{"compound": "monoclinic La1 O7 Sc1 Si2", "space_group": "C2", "method": "GGA-PBEsol", "electron effective mass [m_e]": 2.06}
{"compound": "BiSbS3", "system": "sheet, +2.4% biaxial strain in its plane", "method": "DFT-LDA", "remark": "doubtful", "electron affinity [eV]": 5.62}
{"compound": "cubic Se1 Sr1", "space_group": "Fm-3m", "system": "sheared by +3.6% between the [001] and [110] axes", "method": "r²SCAN", "remark": "doubtful", "electron effective mass [m_e]": 0.39}
{"compound": "monoclinic Ge1 Si1 Ti2", "space_group": "P2/m", "system": "-1.2% uniaxial strain parallel to [100]", "method": "PET-OMat-S (machine-learned potential)", "energy relative to the unstrained cell [meV/atom]": 0.838, "uniaxial stress, positive in tension [GPa]": -1.495}
{"compound": "delafossite CuInO2", "space_group": "R-3m", "system": "+1% biaxial strain parallel to (0001)", "method": "PET-OMat-S+D3(BJ) (machine-learned potential)", "energy relative to the unstrained cell [meV/atom]": 1.595, "mean in-plane stress, positive in tension [GPa]": 1.782}
{"compound": "monoclinic Ag3 Ni3 Sn2", "space_group": "Pm", "method": "DFT-LDA", "remark": "doubtful: it includes the strain energy of another functional's geometry", "formation energy [eV/atom]": 0.00}
{"compound": "Nb1 Te4 W1", "system": "2D sheet", "method": "RPBE", "density of states within about 0.2 eV of the Fermi level [states/eV per atom]": 0.634}
{"compound": "Li5Cl4Br", "space_group": "Immm", "system": "at 5 GPa", "method": "revPBE", "calculated smallest direct gap [eV]": 6.487}
{"compound": "orthorhombic Cd1 Mg4 S1 Se4", "space_group": "Imm2", "method": "PET-OMat-S (machine-learned potential)", "bulk modulus [GPa]": 47}
{"compound": "trigonal Al2 As1 Sb1", "space_group": "P3m1", "system": "+2% uniaxial strain parallel to [1-100]", "method": "DFT-LDA", "lattice constant a [Å]": 4.207, "lattice constant c [Å]": 13.64, "density [g/cm³]": 4.035, "mean distance to the nearest neighbour [Å]": 2.520, "shortest distance from As to its first shell of neighbours [Å]": 2.459, "longest distance from As to its first shell of neighbours [Å]": 2.537}
{"compound": "monoclinic Ge2 Ni1 Pt3 Si2", "space_group": "Pm", "system": "+2.4% uniaxial strain parallel to [010]", "method": "GGA-PBE", "lattice constant a [Å]": 5.595, "lattice constant b [Å]": 3.696, "lattice constant c [Å]": 5.988, "density [g/cm³]": 11.34, "mean distance to the nearest neighbour [Å]": 2.424, "shortest distance from Ni to its first shell of neighbours [Å]": 2.431}
{"compound": "orthorhombic Cu3 Ga1 Ni3 Ta1", "space_group": "Pmmm", "method": "GGA-PBEsol", "formation energy [eV/atom]": -0.08}
{"compound": "rhombohedral As1 In2 N1", "space_group": "R3m", "system": "-3% biaxial strain parallel to (0001)", "method": "GGA-PBE", "remark": "without LO-TO splitting", "highest zone-center phonon [cm-1]": 457}
{"compound": "PdBi", "space_group": "P63/mmc", "expt.": "volume = 22.04 Å³/atom (diffraction)", "method": "GGA-PBEsol", "volume [Å³/atom]": 23.0}
{"compound": "monoclinic Cd1 O3 Sn1", "space_group": "C2/m", "expt.": "Cd1 O3 Sn1 (Pnma): optical gap = 3.0 eV (at an unstated temperature)", "method": "GGA-PBE", "calculated smallest direct gap [eV]": 0.598}
{"compound": "orthorhombic Pb4 S1 Se3", "space_group": "Pmm2", "method": "rev-vdW-DF2", "remark": "doubtful", "lattice constant a [Å]": 4.306}
{"compound": "hexagonal diamond Sn", "space_group": "P63/mmc", "method": "DFT-LDA", "remark": "doubtful", "density of states within about 0.2 eV of the Fermi level [states/eV per atom]": 0.052}
{"compound": "HgBe7Te8", "space_group": "Pm", "method": "GGA-PBEsol", "electron effective mass [m_e]": 0.26}
{"compound": "rhombohedral C5 Ge1 Si4", "space_group": "R3m", "method": "PET-OMAD-S+D3(BJ) (machine-learned potential)", "remark": "without LO-TO splitting", "highest zone-center phonon [cm-1]": 909}
{"compound": "Pb2SnTiO6", "space_group": "Pmm2", "method": "DFT-LDA", "remark": "doubtful", "hole mass (harmonic mean over directions) [m_e]": 0.628}
{"compound": "rhombohedral Bi1 Cl12 Cs4 Nb1", "space_group": "R-3m", "method": "MACE-MPA-0 (machine-learned potential)", "remark": "doubtful: it relaxed to a cell whose proportions differ from the given one's by over 8%", "volume [Å³/atom]": 39.7}
{"compound": "tetragonal N1 Si1 Ta2", "space_group": "P4/mmm", "method": "PET-OMat-S (machine-learned potential)", "remark": "without LO-TO splitting", "highest zone-center phonon [cm-1]": 491}
{"compound": "orthorhombic C1 N3 Ti4", "space_group": "Cmmm", "system": "+0.8% uniaxial strain parallel to [001]", "method": "GGA-PBE", "density of states within about 0.2 eV of the Fermi level [states/eV per atom]": 0.381, "energy relative to the unstrained cell [meV/atom]": 0.835, "uniaxial stress, positive in tension [GPa]": 3.582}
{"compound": "orthorhombic Al2 As3 Ga1", "space_group": "Imm2", "system": "P = 6 GPa", "method": "GGA-PBEsol", "hole mass (harmonic mean over directions) [m_e]": 0.215}
{"compound": "AuIn", "space_group": "P3m1", "system": "-3% biaxial strain in the (0001) plane", "method": "GGA-PBE", "volume [Å³/atom]": 22.5}
{"compound": "Ti3Co3Ge2Si", "space_group": "P-6", "method": "SevenNet-0 (machine-learned potential)", "lowest optical phonon at the zone centre (negative if imaginary) [cm⁻¹]": 90.38}
{"compound": "rhombohedral Cd1 Mn1 O6 Ti2", "space_group": "R3", "method": "LDA+U", "remark": "doubtful", "hole mass (harmonic mean over directions) [m_e]": 4.445}
{"compound": "ScAgBr4", "space_group": "P2/m", "method": "DFT-LDA", "hole mass (harmonic mean over directions) [m_e]": 0.937}
{"compound": "orthorhombic I2 O1 Sr2", "space_group": "Cmmm", "method": "GGA-PBE", "remark": "without LO-TO splitting", "highest zone-center phonon [cm-1]": 337}
{"compound": "monoclinic Ge1 N8 Si4 Sn1", "space_group": "Pm", "method": "GGA-PBEsol", "volume [Å³/atom]": 11.6}
{"compound": "TaMnSi", "space_group": "P-62m", "method": "GGA-PBEsol", "density [g/cm³]": 10.98, "mean distance to the nearest neighbour [Å]": 2.432, "lattice constant a [Å]": 6.333, "lattice constant c [Å]": 3.448, "mean distance from the Ta site to its 11 nearest neighbours [Å]": 2.713}
{"compound": "anatase (TiO2)", "system": "+0.5% biaxial strain parallel to (110)", "expt.": "unstrained TiO2 (anatase, I41/amd): electron mass = 1 m_e (single crystal)", "method": "GGA-PBEsol", "electron effective mass [m_e]": 0.57}